Simulation summary

Crystal, Symmetry, Case, Functional, Remark, Result, observed
YAlO3, Imma, "+1.5% [001] uniaxial strain, lateral dimensions fixed", DFT-PBEsol, -, electron effective mass m* 0.80 m_0, -
Fe2PtNi, R-3m, -, EAM (force field), -, lowest optical phonon frequency at Γ (imaginary shown as negative) 55.69 cm-1, -
corundum-type V2O3, R-3c, -, PET-OMat-S (machine-learned potential), doubtful: it relaxed to a cell whose proportions differ from the given one's by over 8%, mean atomic volume 10.7 Å3/atom, volume = 9.86 Å³/atom (diffraction)
MgCNi3, Pm-3m, -, MACE-MPA-0 (machine-learned potential), -, arithmetic mean of the Voigt and Reuss shear moduli 68.96 GPa; E_VRH 181.8 GPa; C11 304.8 GPa; C12 98.16 GPa; C44 52.32 GPa, -
Ba3ZrTi2O9, P4/mmm, +3% isotropic strain within the (100) plane, rigid-ion Morse (force field), -, mean atomic volume 14.1 Å3/atom, -
DyCo2SnGe, I4mm, -, DFT-PBE, -, crystal density 8.750 g/cm^3; mean NN distance 2.521 Å; lattice constant a 4.077 Å; lattice parameter c 10.77 Å; avg. NN distance at the Dy site (12 neighbors) 3.173 Å, -
PbGa, Pm-3m, -, optB86b-vdW, -, mean atomic volume 25.2 Å3/atom, -
ReTe2, P-3m1, -, LDA (VWN), doubtful: it includes the strain energy of another functional's geometry, E − E_2H 121.0 meV atom⁻¹, -
rutile SnO2, P42/mnm, shear strain of +2.4% between the [100] and [001] directions, HSE06@PBE, -, calculated E_g 2.72 eV, SnO2 (P42/mnm): band gap = 3.6 eV (n-type)
Ba2LaNbO6, C2/m, -1% isotropic strain within the (001) plane, RPBE, doubtful, directional harmonic mean hole mass ⟨1/m_h*⟩⁻¹ 3.810 m_0, -
B4N3P, Amm2, -, DFT-PBEsol, doubtful: the gap is so narrow that the bands may be inverted, directional harmonic mean hole mass ⟨1/m_h*⟩⁻¹ 0.259 m_0, -
LaMoSb3, Pbcm, -, SevenNet-l3i5 (machine-learned potential), -, mean atomic volume 26.1 Å3/atom, -